Simulation summary

compound, symmetry, system, observed, functional, remark, result
Li2PdIn, #216, [111] axis strained uniaxially by +1%, -, RPBE, -, calculated bandgap 0.00 eV
Y2GaAlN4, P3m1, -, -, PBE0@PBE, -, calculated smallest direct gap 3.642 eV
alpha-Sn, -, -, volume 34.19 Å³/atom (diffraction), PBE, -, volume per atom 36.8 Å³ per atom
SrFCl, #129, -, "C11 93.8 GPa (ultrasonic and Brillouin scattering), C12 29.6 GPa (ultrasonic and Brillouin scattering), C33 76.8 GPa (ultrasonic and Brillouin scattering)", SevenNet-l3i5 (machine-learned potential), -, polycrystalline shear modulus in the Voigt-Reuss-Hill approximation 22.38 GPa; modulus of elasticity (Hill average) 58.06 GPa; elastic constant C11 83.98 GPa; elastic constant C12 24.66 GPa; elastic constant C13 36.72 GPa; elastic constant C33 65.47 GPa
CoCdO3, #62, -, -, PBE, -, mass per unit volume 7.029 g/cc; average nearest-neighbor distance 1.983 Å; a 5.293 Å; b 7.436 Å; c lattice constant 5.266 Å; minimum distance from Co to any other atom 1.923 Å
PtNi3Al4, Cmmm, -, -, r2SCAN, -, N(E) within ~0.2 eV of EF 0.356 states/eV per atom
BaSrTi2O6, Fm-3m, +1.5% shear strain between [110] and [001], -, PBE, doubtful, direction-averaged hole mass mh (harmonic mean) 1.204 m0
PbSn, #166, -, -, LDA, -, E_f 0.02 eV per atom